DFT results

ZnGa2Te4 in #5 by DFT (PBEsol) -> average volume per atom 30 Å^3/atom
beta-Sn3N4 in #176 by r2SCAN meta-GGA -> average volume per atom 17 Å^3/atom
Sr2Fe4P3Br3 in #38 by DFT (PBEsol) -> average volume per atom 21 Å^3/atom
ZrGe2SiO8 in #6 by DFT (PBEsol) -> average volume per atom 10 Å^3/atom
C7Si in #156 by PET-OMAD-S (machine-learned potential) -> average volume per atom 7 Å^3/atom
wurtzite AlSb by PET-OMat-S (machine-learned potential) -> average volume per atom 30 Å^3/atom; vs lab value: AlSb (F-43m): volume = 28.86 Å³/atom (diffraction)
Ba2ReGeO6 in #164 by SevenNet-0 (machine-learned potential) -> average volume per atom 15 Å^3/atom
GeSiN2O in Cc by MACE-MPA-0+D3(BJ) (machine-learned potential) -> average volume per atom 13 Å^3/atom
HfZrO4 in P-421m by PET-OMat-S (machine-learned potential) -> average volume per atom 13 Å^3/atom
Co2AlFe in #123 by PET-OMat-S (machine-learned potential) -> average volume per atom 12 Å^3/atom
CdSnAsP in #24 by PET-OMAD-S (machine-learned potential) -> average volume per atom 26 Å^3/atom
BeZn2S2Te in #44 by PET-OMat-S (machine-learned potential) -> average volume per atom 21 Å^3/atom